How well do first-principles methods describe Li2Cd3(SeO3)4 (P-1)?

Volume. Calculations give 14.75 Å³/atom with DFT (r2SCAN). Measurements give 14.68 Å³/atom (298 K, diffraction).

Band gap. Calculations give 4.09 eV with DFT (r2SCAN) and 5.04 eV with hybrid DFT (HSE06). Measurements give 4.88 eV (powder, UV-vis diffuse reflectance).